Q: What does DFT-PBEsol give for Na$_{4}$Br$_{3}$F (space group Pm$\bar{3}$m)?
A: The shear modulus (Hill average) is 13.57 GPa, the Young's modulus (Hill average) is 34.18 GPa, the highest zone-centre vibration of the computed cell is 197.4 cm⁻¹, the Poisson's ratio (Hill average) is 0.260, the longitudinal speed of sound in a polycrystal is 3.677 km/s and the transverse speed of sound in a polycrystal is 2.096 km/s.

Task: estimate the PET-OMAD-S (machine-learned potential) result for rutile germanium dioxide (space group P4$_{2}$/mnm) (at 4 GPa).
Answer: shear modulus (Hill average) 122.2 GPa, Young's modulus (Hill average) 314.7 GPa, elastic constant C11 289.3 GPa, elastic constant C12 219.5 GPa, elastic constant C13 174.7 GPa and elastic constant C33 551.5 GPa
As measured, GeO2 (P42/mnm) at ambient pressure has a C11 of 337.2 GPa (single crystal, ultrasonics) and a C13 of 187.4 GPa (single crystal, ultrasonics). As measured, GeO2 (rutile structure, P42/mnm) at ambient pressure has a C12 of 188.2 GPa (298 K) and a C33 of 599.4 GPa (298 K). As measured, GeO2 (tetragonal, P42/mnm) at ambient pressure has a shear modulus of 150 GPa (isotropic average) and a Young's modulus of 378 GPa (isotropic average).

Q: What does PET-OMAD-S (machine-learned potential) give for half-Heusler YNiSb?
A: The shear modulus (Hill average) is 58.04 GPa, the Young's modulus (Hill average) is 145.0 GPa, the elastic constant C11 is 196.7 GPa, the elastic constant C12 is 46.39 GPa, the elastic constant C44 is 48.79 GPa and the highest zone-centre vibration of the computed cell is 206.5 cm⁻¹.

Q: What does PET-OMAD-S (machine-learned potential) give for ordered AlSb$_{0.75}$As$_{0.25}$ (space group P$\bar{4}$3m)?
A: The shear modulus (Hill average) is 30.51 GPa, the Young's modulus (Hill average) is 77.12 GPa, the highest zone-centre vibration of the computed cell is 349.0 cm⁻¹, the energy of mixing from AlAs and AlSb in the F-43m structure is 17.43 meV/atom, the Poisson's ratio (Hill average) is 0.264 and the Vickers hardness (empirical estimate) is 4.607 GPa.

Q: What does SevenNet-l3i5 (machine-learned potential) give for CoPtNiAl$_{3}$ (space group P4mm)?
A: The shear modulus (Hill average) is 38.17 GPa, the Young's modulus (Hill average) is 107.0 GPa, the elastic constant C11 is 211.9 GPa, the elastic constant C12 is 163.9 GPa, the elastic constant C13 is 172.2 GPa and the elastic constant C33 is 189.8 GPa.

Task: estimate the MACE-MPA-0+D3(BJ) (machine-learned potential) result for rock-salt MgS (space group Fm-3m).
Answer: shear modulus (Hill average) 60.70 GPa, Young's modulus (Hill average) 147.8 GPa, elastic constant C11 167.9 GPa, elastic constant C12 46.95 GPa, elastic constant C44 60.85 GPa and Poisson's ratio (Hill average) 0.218

Q: What does PBE+D3(BJ) give for GaBNAs (space group P$\bar{6}$m2) (under biaxial strain of +1% in the (0001) plane)?
A: The shear modulus (Hill average) is 43.65 GPa, the Young's modulus (Hill average) is 107.5 GPa, the elastic constant C11 is 358.8 GPa, the elastic constant C12 is 114.3 GPa, the elastic constant C13 is 0.82 GPa and the elastic constant C33 is 27.67 GPa.

Task: estimate the PET-OMat-S+D3(BJ) (machine-learned potential) result for GaAl2P2As (space group I-4m2).
Answer: shear modulus (Hill average) 45.05 GPa, Young's modulus (Hill average) 113.9 GPa, elastic constant C11 150.4 GPa, elastic constant C12 31.06 GPa, elastic constant C13 60.32 GPa and elastic constant C33 121.4 GPa

Q: What does EAM (force field) give for WMoAgAl$_{5}$ (space group P4/mmm)?
A: The shear modulus (Hill average) is 25.68 GPa, the Young's modulus (Hill average) is 68.74 GPa, the elastic constant C11 is 108.0 GPa, the elastic constant C12 is 79.07 GPa, the elastic constant C13 is 56.13 GPa and the elastic constant C33 is 71.95 GPa.

Q: What does DFT-PBEsol give for Ga$_{2}$PBi (space group I$\bar{4}$2d)?
A: The shear modulus (Hill average) is 34.32 GPa, the Young's modulus (Hill average) is 86.26 GPa, the elastic constant C11 is 92.29 GPa, the elastic constant C12 is 41.37 GPa, the elastic constant C13 is 43.84 GPa and the elastic constant C33 is 88.99 GPa.

Task: estimate the DFT-PBEsol result for Na$_{2}$PtH$_{4}$ (space group I4/mmm) (under biaxial strain of +1% in the (001) plane).
Answer: shear modulus (Hill average) 12.95 GPa, Young's modulus (Hill average) 32.85 GPa, elastic constant C11 49.32 GPa, elastic constant C12 9.28 GPa and elastic constant C13 12.14 GPa

Task: estimate the PET-OMAD-S (machine-learned potential) result for ScTi$_{2}$B$_{6}$ (space group R$\bar{3}$m).
Answer: shear modulus (Hill average) 223.6 GPa, Young's modulus (Hill average) 490.4 GPa, highest zone-centre vibration of the computed cell 880.3 cm⁻¹, energy of mixing from TiB2 and ScB2 in the P6/mmm structure -1.095 meV/atom, Poisson's ratio (Hill average) 0.097 and longitudinal speed of sound in a polycrystal 10.79 km/s

Q: What does DFT-PBEsol give for MgSiSe$_{3}$ (space group R$\bar{3}$)?
A: The shear modulus (Hill average) is 31.78 GPa, the Young's modulus (Hill average) is 82.41 GPa, the elastic constant C11 is 123.2 GPa, the elastic constant C12 is 54.42 GPa and the elastic constant C13 is 37.33 GPa.

Q: What does PET-OMat-S (machine-learned potential) give for ordered Sc$_{0.5}$In$_{0.5}$N (space group P4/mmm)?
A: The shear modulus (Hill average) is 111.2 GPa, the Young's modulus (Hill average) is 275.9 GPa, the elastic constant C11 is 356.8 GPa, the elastic constant C12 is 66.42 GPa, the elastic constant C13 is 119.5 GPa and the elastic constant C33 is 271.6 GPa.

Task: estimate the DFT-PBE result for NaCl-type sodium bromide.
Answer: shear modulus (Hill average) 11.27 GPa, Young's modulus (Hill average) 28.32 GPa, elastic constant C11 38.57 GPa, elastic constant C12 9.84 GPa and elastic constant C44 9.57 GPa
When NaBr (Fm-3m) is measured, the shear modulus is 11.6 GPa, the Young's modulus is 29 GPa, the C11 is 38.7 GPa (rock-salt, single crystal, 293 K), the C12 is 9.7 GPa (rock-salt, single crystal, 293 K) and the C44 is 9.9 GPa (295 K).

Q: What does DFT-PBEsol give for CO2 (space group I-42d)?
A: The shear modulus (Hill average) is 125.1 GPa, the Young's modulus (Hill average) is 292.2 GPa, the elastic constant C11 is 308.2 GPa, the elastic constant C12 is -20.71 GPa and the elastic constant C13 is 121.8 GPa.
Experimentally, CO2 (solid, Pa-3) has a Young's modulus of 13.12 GPa (80 K).

Q: What does PET-OMAD-S (machine-learned potential) give for thallium indium disulfide-II?
A: The shear modulus (Hill average) is 24.38 GPa, the Young's modulus (Hill average) is 63.37 GPa, the elastic constant C11 is 87.80 GPa, the elastic constant C12 is 37.72 GPa, the elastic constant C13 is 35.89 GPa and the elastic constant C33 is 80.05 GPa.

Task: estimate the PET-OMAD-S (machine-learned potential) result for TaTiC$_{2}$ (space group P4/mmm).
Answer: shear modulus (Hill average) 171.1 GPa, Young's modulus (Hill average) 424.0 GPa, highest zone-centre vibration of the computed cell 658.4 cm⁻¹, energy of mixing from TaC and TiC in the Fm-3m structure -78.03 meV/atom, Poisson's ratio (Hill average) 0.239 and longitudinal speed of sound in a polycrystal 7.044 km/s

Q: What does PET-OMAD-S (machine-learned potential) give for A15 trimolybdenum silicide?
A: The shear modulus (Hill average) is 136.8 GPa, the Young's modulus (Hill average) is 346.5 GPa, the elastic constant C11 is 486.6 GPa, the elastic constant C12 is 128.4 GPa, the elastic constant C44 is 114.1 GPa and the Poisson's ratio (Hill average) is 0.267.
In the lab, it shows a Young's modulus of 295 GPa (A15), a C11 of 505 GPa (single crystal, nanoindentation) and a C44 of 130 GPa (single crystal, nanoindentation).

Task: estimate the DFT-PBEsol result for Ga$_{2}$AlBN$_{4}$ (space group P$\bar{4}$2m) (under biaxial strain of +2.25% in the (001) plane).
Answer: shear modulus (Hill average) 135.7 GPa, Young's modulus (Hill average) 333.8 GPa, elastic constant C11 354.6 GPa, elastic constant C12 119.6 GPa and elastic constant C13 156.4 GPa

Q: What does PBE+D3(BJ) give for GaAlO$_{3}$ (space group R3m) (under biaxial strain of -0.5% in the (0001) plane)?
A: The shear modulus (Hill average) is 47.80 GPa, the Young's modulus (Hill average) is 124.8 GPa, the elastic constant C11 is 290.2 GPa, the elastic constant C12 is 158.6 GPa and the elastic constant C13 is 71.04 GPa.

Q: What does DFT (LDA) give for thiogallate-type cadmium aluminum selenide?
A: The shear modulus (Hill average) is 21.99 GPa, the Young's modulus (Hill average) is 55.99 GPa, the elastic constant C11 is 59.22 GPa, the elastic constant C12 is 27.19 GPa and the elastic constant C13 is 34.85 GPa.

Task: estimate the PET-OMat-S (machine-learned potential) result for Al$_{3}$PAs$_{2}$ (space group I$\bar{4}$m2).
Answer: shear modulus (Hill average) 41.61 GPa, Young's modulus (Hill average) 104.7 GPa, elastic constant C11 136.2 GPa, elastic constant C12 27.58 GPa, elastic constant C13 52.66 GPa and elastic constant C33 109.6 GPa

Q: What does DFT-PBEsol give for ZrSc$_{3}$N$_{4}$ (space group Pm$\bar{3}$m)?
A: The shear modulus (Hill average) is 177.1 GPa, the Young's modulus (Hill average) is 423.3 GPa, the highest zone-centre vibration of the computed cell is 529.6 cm⁻¹, the energy of mixing from ZrN and ScN in the Fm-3m structure is -50.92 meV/atom, the Poisson's ratio (Hill average) is 0.195 and the longitudinal speed of sound in a polycrystal is 9.504 km/s.

Q: What does PET-OMAD-S (machine-learned potential) give for Ge$_{2}$C (space group I4$_{1}$/amd)?
A: The shear modulus (Hill average) is 62.15 GPa, the Young's modulus (Hill average) is 158.8 GPa, the elastic constant C11 is 186.8 GPa, the elastic constant C12 is 74.36 GPa, the elastic constant C13 is 88.54 GPa and the elastic constant C33 is 195.9 GPa.

Task: estimate the DFT-PBEsol result for ordered In$_{0.75}$Ga$_{0.25}$Sb (space group P$\bar{4}$3m).
Answer: shear modulus (Hill average) 22.32 GPa, Young's modulus (Hill average) 57.43 GPa, elastic constant C11 65.20 GPa, elastic constant C12 34.70 GPa, elastic constant C44 28.81 GPa and Poisson's ratio (Hill average) 0.287

Q: What does DFT-PBEsol give for ordered Si$_{0.5}$Ge$_{0.5}$ (space group P$\bar{6}$m2)?
A: The shear modulus (Hill average) is 56.27 GPa, the Young's modulus (Hill average) is 137.2 GPa, the elastic constant C11 is 167.3 GPa, the elastic constant C12 is 45.73 GPa and the elastic constant C13 is 29.61 GPa.

Task: estimate the PET-OMAD-S (machine-learned potential) result for ordered Al$_{0.5}$Sc$_{0.25}$In$_{0.25}$N (space group P4mm).
Answer: shear modulus (Hill average) 58.14 GPa, Young's modulus (Hill average) 159.4 GPa, elastic constant C11 434.0 GPa, elastic constant C12 51.31 GPa, elastic constant C13 131.9 GPa and elastic constant C33 351.2 GPa

Q: What does PET-OMAD-S (machine-learned potential) give for ScYAlN$_{3}$ (space group P3m1)?
A: The shear modulus (Hill average) is 117.5 GPa, the Young's modulus (Hill average) is 293.9 GPa, the elastic constant C11 is 363.4 GPa, the elastic constant C12 is 129.6 GPa, the elastic constant C13 is 91.41 GPa and the elastic constant C33 is 415.2 GPa.

Q: What does DFT-PBEsol give for Zr$_{2}$N$_{2}$S (space group P$\bar{3}$m1)?
A: The shear modulus (Hill average) is 84.49 GPa, the Young's modulus (Hill average) is 217.4 GPa, the elastic constant C11 is 287.9 GPa, the elastic constant C12 is 146.6 GPa and the elastic constant C13 is 102.3 GPa.

Q: What does PET-OMAD-S (machine-learned potential) give for zinc-blende AlP (space group F-43m)?
A: The shear modulus (Hill average) is 42.80 GPa, the Young's modulus (Hill average) is 109.5 GPa, the elastic constant C11 is 121.1 GPa, the elastic constant C12 is 63.56 GPa, the elastic constant C44 is 55.87 GPa and the highest zone-centre vibration of the computed cell is 431.4 cm⁻¹.

Task: estimate the PET-OMAD-S (machine-learned potential) result for ordered Sn$_{0.75}$Si$_{0.25}$O$_{2}$ (space group Immm).
Answer: shear modulus (Hill average) 91.58 GPa, Young's modulus (Hill average) 238.3 GPa, highest zone-centre vibration of the computed cell 795.9 cm⁻¹, energy of mixing from SnO2 and SiO2 in the P42/mnm structure 82.60 meV/atom, Poisson's ratio (Hill average) 0.301 and longitudinal speed of sound in a polycrystal 7.079 km/s